Computed values

Cu5Au3 intermetallic [Cmmm], (111) slab; RPBE; surface energy per unit area: 0.93 J/m2
La2Ir4ZnGe3 [P-4m2], (001) surface; DFT (r2SCAN); surface energy per unit area: 1.40 J/m2
scandium titanium boride (Sc17TiB36) [R-3m], (10-14) slab; DFT (r2SCAN); work function: 3.88 eV
Zr8O3N2 [C2/m]; DFT (r2SCAN); total magnetic moment per atom: 0.00 μB per atom
PbZrO3 (lead zirconate) [Pbam], interstitial Co atom; DFT (r2SCAN) (remark: with the framework broken); binding energy of an extra cobalt atom to the host lattice: -2.65 eV
CuCd2GaS4 [Cm]; hybrid DFT (HSE06); calculated E_gap: 1.14 eV
KGdTe2 [R-3m]; r2SCAN+rVV10; calculated E_gap: 1.61 eV
ZnGa2GeN4 [Pmn21]; hybrid DFT (HSE06); calculated Eg^dir: 3.23 eV; vs experiment: ZnGa2GeN4 (alloy, P63mc): band gap = 3.02 eV
Ti5Ir intermetallic [C2/m]; DFT (r2SCAN); E_f: -0.42 eV/atom
scandium platinum germanide (ScPt5Ge) [P4/mmm], (111) slab; DFT (r2SCAN); surface energy per unit area: 1.94 J/m2
iron gallium fluoride (FeGa2F9) [P-3c1]; r2SCAN+rVV10; ρ_calc: 4.44 g cm⁻³; energy above the lowest-energy combination of other phases: 9 meV/atom; cohesive energy per atom: 4.42 eV/atom
magnesium vanadium oxide (MgVO3) [P-1], (112) slab, on: anion; r2SCAN+U; H adsorption energy at an anion site: -0.36 eV